First-principles data

We ran DFT (PBE) on K4Au3 (I-43d) and found that its total magnetic moment per atom is 0.00 μB per atom. When NiAlF6 (P21/c) is calculated with r2SCAN+U (remark: the magnetic order is undecided), the total magnetic moment per atom is 0.12 μB per atom. When AgInF4 (I-4m2) is calculated with DFT (PBE), the computed band-gap energy is 1.54 eV. We ran r2SCAN+rVV10 on B7O4 (P-3m1) and found that its volume per atom is 9.1 Å³/atom. When Ti4MoSiB2 (I4/mcm) is calculated with DFT (r2SCAN), the volume per atom is 13.2 Å³/atom. We ran hybrid DFT (HSE06) on MgHf2O5 (Imm2) and found that its total magnetic moment per atom is 0.00 μB per atom. When MnPd3Ge2 (Pnma) is calculated with DFT (r2SCAN), the volume per atom is 15.1 Å³/atom. We ran r2SCAN fit to orders, Monte Carlo on AgMn2FeSe4 (I-42m) (transition: Curie) and found that its TC (energy-mapping method) is 578 K. When Pt3BrCl5 (P1) is calculated with r2SCAN+rVV10, the total magnetic moment per atom is 0.00 μB per atom. When Na2CoS2 (Ibam) is calculated with DFT (r2SCAN), the total magnetic moment per atom is 0.00 μB per atom. When Cs2AuO2I (P21/m) is calculated with DFT (r2SCAN), the volume per atom is 34.7 Å³/atom. We ran DD-RSH-CAM with spin-orbit coupling on ordered RbIn0.5Al0.5H2 (Pmma) and found that its computed band-gap energy is 1.82 eV. We ran DFT (r2SCAN) on LuNbN2 (P63/mmc) (no spin) and found that its ρ_calc is 10.55 g/cm^3 and its cohesive energy is 6.83 eV atom⁻¹. When V2Fe3Ni9P7 (P-6) is calculated with DFT (r2SCAN) (remark: the magnetic order is undecided), the largest site-resolved magnetic moment is 2.07 μ_B, the magnetisation μ0M is 0.19 T, the spin polarization ratio at the Fermi energy (absolute value) is 9 % and the energetic preference for ferromagnetism over the lowest-lying alternative ordering is -9 meV per magnetic atom. We ran r2SCAN+U on vanadium(II) oxide (P-6m2) and found that its volume per atom is 9.8 Å³/atom. In the lab, VO (Fm-3m) shows a volume of 8.57 Å³/atom (diffraction). When Y2Sc6O3 (I4/mmm) is calculated with DFT (r2SCAN), the formation energy is -1.55 eV atom⁻¹.